Simulation summary

[MACE-MPA-0 (machine-learned potential)] NaLaHf2O6 (sodium lanthanum hafnium oxide) (Cmmm, orthorhombic) (remark: without LO-TO splitting): top zone-centre optical mode = 771 cm-1
[PBEsol+D3] MgCu2-type CaAl2, external pressure of 0.5 GPa: DOS within ~0.2 eV of EF = 0.447 states/eV per atom
[PBEsol] intermetallic TiTa5Ru6 (P2/m, monoclinic), external pressure of 6 GPa: volume = 15.0 Å³/atom
[PBE] SrFeNSe2 (P4/mmm, tetragonal): volumetric mass density = 5.463 g/cm^3, mean nearest-neighbour distance = 2.379 Å, lattice parameter a = 5.194 Å, cell length c = 3.554 Å, ⟨d⟩ from the Se site to its 2 NNs = 2.597 Å
[HSE06@PBE] ordered Mg0.375Zn0.625O (Pm, monoclinic): theoretical min. direct gap = 3.341 eV
[PET-OMat-S (machine-learned potential)] HfV2IrO8 (hafnium vanadium iridium oxide) (C2/m, monoclinic): G_VRH = 95.63 GPa, E_Hill = 251.6 GPa
[r²SCAN+rVV10] B2 MgAg (Pm-3m, cubic), external pressure of 4 GPa: volume = 16.9 Å³/atom [experimental value: MgAg (Pm-3m) at ambient pressure: volume 18.16 Å³/atom (diffraction)]
[MACE-MPA-0 (machine-learned potential)] La4MnFe3Si4 (lanthanum manganese iron silicide) (P-4m2, tetragonal), (110) plane strained biaxially by +3%: strain-induced change in total energy = 11.56 meV per atom, mean biaxial stress (tension positive) = 2.863 GPa
[PBEsol] SrZnF4 (P4/mmm): formation energy = -2.96 eV per atom
[PBE0] Ge2SbScSe5 (P3m1, trigonal): theoretical min. direct gap = 1.566 eV
[optB88-vdW] ZrPbS (zirconium lead sulfide) (P4/nmm, tetragonal) (remark: doubtful): DOS at EF = 0.371 states/eV per atom
[PBE] intermetallic AgInCuSn (Pm, monoclinic), external pressure of 4.5 GPa: DOS within ~0.2 eV of EF = 0.331 states/eV per atom
[LDA] CaSrSn2O6 (calcium strontium tin oxide) (Fm-3m, cubic): electron effective mass = 0.21 mₑ
[PBEsol] CsAuBr2Cl (Cm, monoclinic), applied [100]–[010] shear of +2.25%: strain-induced change in total energy = 0.241 meV per atom, shear stress τ = 0.110 GPa
[PBEsol] Rb2MoO4 (rubidium molybdenum oxide) (Fd-3m, cubic): hole eff. mass (directional harmonic avg.) = 2.962 mₑ, G_VRH = 18.71 GPa, E_Hill = 48.35 GPa, C11 = 76.22 GPa, C12 = 20.09 GPa
[PBEsol+D3(BJ)] In2GaAs3 (indium gallium arsenide) (P6_3mc, hexagonal): theoretical VBM–CBM gap = 0.00 eV
[PBE] MnB2 (manganese boride) (P6/mmm, hexagonal) (remark: not the ground state): volumetric mass density = 5.581 g/cm^3, mean nearest-neighbour distance = 1.906 Å, lattice parameter a = 2.988 Å, cell length c = 2.945 Å, ⟨d⟩ from the Mn site to its 12 NNs = 2.268 Å [experimental value: density 5.3 g/cm³, a = 3.009, c = 3.039 Å]
[PBEsol] MoGeSi (I4mm, tetragonal), uniaxially strained by -0.75% along [001]: mean lateral strain ε_lat = 0.144 %
[PBEsol] intermetallic Ni2AgSn2 (P3m1, trigonal): DOS within ~0.2 eV of EF = 0.365 states/eV per atom
[PBE] Ba3HfTi2O9 (barium hafnium titanium oxide) (Amm2, orthorhombic), +2% strain along [001], no Poisson relaxation: electron effective mass = 0.94 mₑ
[SevenNet-0 (machine-learned potential)] PbTi2SnO6 (lead titanium tin oxide) (P4/mmm, tetragonal): softest optical mode frequency at q = 0 (negative if unstable) = -201.0 cm-1
[PBEsol] ordered Sr0.5Ca0.5O (R-3m, rhombohedral), uniaxially strained by +1.2% along [0001]: hole eff. mass (directional harmonic avg.) = 0.809 mₑ
[HSE06] GeC (R-3m), at 6 GPa: theoretical VBM–CBM gap = 0.83 eV
[PBEsol] LaLuAl2O6 (lanthanum lutetium aluminum oxide) (Imm2, orthorhombic): longest La–X distance (X = first-shell neighbor) = 2.485 Å
[PBEsol] YPt2InP (P4/nmm): formation energy = -0.78 eV per atom
[PBEsol] cubic perovskite KMgF3: theoretical min. direct gap = 7.455 eV
[LDA] NbW2MoSi8 (niobium tungsten molybdenum silicide) (P2/m, monoclinic), (010) plane strained biaxially by +0.75%: theoretical VBM–CBM gap = 0.00 eV
[PET-MAD-S 1.6 (machine-learned potential)] K4SnS4 (potassium tin sulfide) (P-43m, cubic): compression modulus = 20 GPa
[PET-MAD-S 1.6 (machine-learned potential)] LaY4N5 (lanthanum yttrium nitride) (R-3m, rhombohedral): C44 = 109.3 GPa
[PBE] Cd3MnO4 (Pm-3m), -4.5% uniaxial strain along [001], other dimensions held: DOS within ~0.4 eV of EF = 0.058 states/eV per atom, maximum atom-resolved spin moment = 4.514 μB
[PBEsol] Co6TiSiGe5 (P6mm, hexagonal), uniaxially strained by +1.5% along [0001]: DOS within ~0.4 eV of EF = 0.777 states/eV per atom, spin polarization P close to the Fermi level = -0.80 %, maximum atom-resolved spin moment = 0.243 μB, strain-induced change in total energy = 3.003 meV per atom, tension-positive uniaxial stress = 5.297 GPa
[PBE+D4] cubic SrF2 (Fm-3m), at 2 GPa: volume = 16.1 Å³/atom [experimental value: SrF2 (Fm-3m) at ambient pressure: volume 15.54 Å³/atom (diffraction)]